compound, space group, method, atomic volume [Å^3/atom], observed
C3H8BrNPd, P21/c, r2SCAN+rVV10, 10.6, "volume 11.09 Å³/atom (120 K, diffraction)"